compound  symmetry  system  theory  remark  result  measured
B₂CoNi₃  Fmm2  -  DFT (PBEsol)  doubtful: it includes the strain energy of another functional's geometry  E_f -0.34 eV per atom  -
ordered Li₃OCl₀.₅Br₀.₅  P4/mmm  +1.2% uniaxial strain parallel to [001]  DFT (PBE)  -  atomic volume 12.3 Å³ per atom  -
iridium ditelluride  C2/m  under biaxial strain of -1% in the (001) plane  DFT (PBEsol)  -  atomic volume 23.4 Å³ per atom  unstrained IrTe2 (C2): volume = 23.77 Å³/atom (100 K, diffraction)
Hf2GeSiO8  I-4  -  HSE06@PBE  -  calculated VBM–CBM gap 6.57 eV  -
TiTa2Si6  C222  +0.8% uniaxial strain along [100]  PET-MAD-S 1.6 (machine-learned potential)  -  atomic volume 14.2 Å³ per atom  -
Cd₃SeTe₂  Imm2  -  Stillinger-Weber (force field)  -  atomic volume 31.8 Å³ per atom  -
B₄Co₄Lu  P4₂/nmc  -  DFT (PBE)  -  E_f -0.53 eV per atom  -
ordered Cd₀.₅Zn₀.₅Te  P3m1  -  DFT (PBEsol)  -  lowest zone-center optical phonon frequency (negative if imaginary) 30.46 cm-1  -